HSE06@PBE run on ferroelectric orthorhombic HfO2, biaxial ε∥ = +1.5%, (001) plane finished: computed minimum vertical band gap = 6.546 eV [experimental value: unstrained HfO2 (monoclinic, P21/c): smallest direct gap 5.61 eV (powder, 300 K, diffuse reflectance)]
PBEsol run on WCo3PtNi3 [P-4m2, no. 115], +2% strain along [110], no Poisson relaxation finished: density of states within about 0.2 eV of the Fermi energy = 1.100 states/eV per atom, spin polarisation of the electronic states near the Fermi level = -45.31 %, largest local spin magnetic moment μ_spin = 0.953 Bohr magnetons, E(ε) − E(0) = 6.113 meV atom⁻¹, σ (uniaxial, tension positive) = 8.489 GPa
LDA run on Si3C2Ge [I-4m2] finished: average volume per atom = 12.8 Å^3/atom
revPBE run on TiInO3 [R3c, no. 161] finished: density of states within about 0.2 eV of the Fermi energy = 0.576 states/eV per atom
PBEsol run on PbSrHfNbO6 [F-43m, no. 216] finished: average volume per atom = 13.5 Å^3/atom
HSE06@PBE run on WMoS4, sheet finished: computed VBM–CBM gap = 2.38 eV
PET-OMat-S (machine-learned potential) run on ZnSnAs2 [R3m, no. 160] finished: energy difference ΔE with respect to the P3m1 phase = -3.36 meV atom⁻¹
r2SCAN run on Cd3ZnS3Se [Pm, no. 6] finished: average volume per atom = 24.7 Å^3/atom
RPBE run on CuCrO2 [C2/m, no. 12], P = 20 GPa finished: magnetic moment = 0.00 μ_B/atom
r2SCAN run on CdTe [P63/mmc, no. 194] finished: ΔEf = -0.37 eV/atom [experimental value: CdTe (F-43m): formation enthalpy -92 kJ/mol (298 K)]
rigid-ion Morse (force field) run on tetragonal GeO2, ε_biax = +2.25% in the (110) plane, all other strains zero (remark: without LO-TO splitting) finished: highest optical phonon frequency at Γ = 921 cm^-1 [experimental value: unstrained GeO2 (rutile-type, P42/mnm): highest zone-centre phonon 873 cm⁻¹ (300 K, micro-Raman spectroscopy)]
SevenNet-l3i5 (machine-learned potential) run on BaSrZr2O6 [P4/mmm, no. 123] finished: bulk modulus B0 = 151 GPa
BLYP run on WMo3O12 [Pm, no. 6] (remark: doubtful: it includes the strain energy of another functional's geometry) finished: ΔEf = -2.07 eV/atom
PET-OMat-S (machine-learned potential) run on CuAu-ordered GaAlN2 [P-4m2, no. 115], under uniaxial strain of -1% in the [001] direction finished: E(ε) − E(0) = 0.608 meV atom⁻¹, σ (uniaxial, tension positive) = -1.753 GPa
r2SCAN run on InGaAlAs3 [Cm] finished: hole effective mass (harmonic mean over directions) = 0.160 mₑ
LDA (VWN) run on CuO [P63mc, no. 186] finished: density of states within about 0.2 eV of the Fermi energy = 1.152 states/eV per atom, Fermi velocity averaged over the Fermi surface = 2.235 10⁵ m/s
PET-OMat-S (machine-learned potential) run on InGaPSb [P3m1, no. 156], biaxial ε∥ = +2.4%, (0001) plane finished: lowest Γ-point phonon frequency excluding acoustic modes (imaginary reported as negative) = 45.62 cm^-1
optB88-vdW run on CaZnBiF [P4/nmm, no. 129] finished: conduction-band effective mass = 0.16 mₑ
PBEsol run on zinc-blende BP [F-43m], -3% biaxial strain in the (111) plane finished: average volume per atom = 10.9 Å^3/atom [experimental value: unstrained BP (F-43m): volume 11.77 Å³/atom (diffraction)]
MACE-MPA-0 (machine-learned potential) run on SiSn [Imm2], +1.2% biaxial strain in the (001) plane finished: average volume per atom = 27.5 Å^3/atom
HSE06 run on double perovskite Ba2ScNbO6 [Fm-3m], +1.6% biaxial strain in the (001) plane, other dimensions held finished: computed VBM–CBM gap = 4.13 eV
LDA run on MoSTe [F-43m] finished: computed VBM–CBM gap = 0.00 eV
LDA run on ZrSSe, 2D sheet finished: ΔEf = -1.52 eV/atom
PBE run on W3Mo [C2/m, no. 12], Immm-ordered finished: density of states within about 0.4 eV of the Fermi energy = 0.517 states/eV per atom